In the lab, undoped LaCuOTe (P4/nmm) shows a band gap of 2.4 eV (powder, optical measurement). At the r2SCAN+rVV10 level, an As_Te center in LaCuOTe (P4/nmm) (1 out of 8) shows a computed largest gap near EF of 1.367 eV and a computed energy of the lowest unoccupied state relative to the highest occupied state of 0.000 eV.
At the r2SCAN+rVV10 level, Ta2MoO6 (P4_2/mnm) shows an E_f of -2.7 eV atom⁻¹.
At the MACE-MPA-0 (machine-learned potential) level, Ru2Pt3 (R-3m) shows a Hill-averaged shear modulus GH of 102.3 GPa, a Young's modulus (Voigt–Reuss–Hill average) of 273.5 GPa, an elastic constant C11 of 491.5 GPa, an elastic constant C12 of 203.2 GPa, an elastic constant C13 of 174.3 GPa and an elastic constant C33 of 436.8 GPa.
According to DFT-PBEsol, PuOsB4 (Cmmm) (remark: not the ground state) has a total magnetic moment per atom of 0.8 Bohr magnetons per atom.
At the DFT-HSE06 level, ZrTa2Al4 (I4/mmm) shows a density of electronic states g(E) within roughly 0.2 eV on either side of the Fermi level of 0.222 states/eV per atom.
At the DFT-HSE06 level, the (001) facet of AgBS2 (C2/c) (4.6 Å thick) shows a computed minimum direct energy gap of 3.821 eV.
According to DFT-r2SCAN, a (10-10)-oriented film of MgZrAl (about 14 Å thick, orientation given in the ordered crystal's axes, with gallium in place of the outermost aluminum) (remark: doubtful: the average over energy may be far from the value at the Fermi level itself, and can even change the other way) has a density of electronic states g(E) within roughly 0.2 eV on either side of the Fermi level of 0.747 states/eV per atom.
At the PBE0 level, a neutral V_Ti center (site 1 of 2) in NaLaTi2O6 (R3) (cell size N_atoms = 40) shows a computed largest gap near EF of 1.865 eV, a computed energy of the lowest unoccupied state relative to the highest occupied state of 0.000 eV, a cell spin magnetic moment of 4 μ_B and a largest on-site spin moment of 0.869 μ_B.
According to TASK, the (110) facet of RbKNaSb (F-43m) (8.6 Å thick) has a CBM depth below vacuum of 0.4 eV.
At the DFT (LDA) level, InSc3O6 (Cm) shows a directionally averaged hole effective mass (harmonic mean) of 2.518 m₀.
According to DFT-PBEsol, LaYCu2S2Te2 (Pc) has a B0 of 71 GPa.
According to DFT (LDA), HfZrGe2As2 (P4mm) has a density of electronic states g(E) within roughly 0.4 eV on either side of the Fermi level of 0.344 states/eV per atom.
At the DFT-r2SCAN level, AlB2P3 (Pmm2) shows a computed largest gap near EF of 0.699 eV and a computed energy of the lowest unoccupied state relative to the highest occupied state of 0.699 eV.
At the DFT-HSE06 level, a (100)-oriented film of Co3Pt2Ni4 (about 11 Å thick, orientation given in the ordered crystal's axes, with iron in place of the outermost nickel) shows a density of electronic states g(E) within roughly 0.2 eV on either side of the Fermi level of 0.232 states/eV per atom, a spin polarization near the Fermi level of -13.67 % and a largest on-site spin moment of 3.533 μ_B.
At the DFT-r2SCAN level, the (001) facet of Zr2Pd2Au (Cmcm) (4.9 Å thick) shows a density of electronic states g(E) within roughly 0.2 eV on either side of the Fermi level of 0.709 states/eV per atom.
At the DFT-PBEsol level, the (11-20) surface of K3LaBr6 (R-3) (8.2 Å film) shows a surface formation energy of 0.1 J m-2.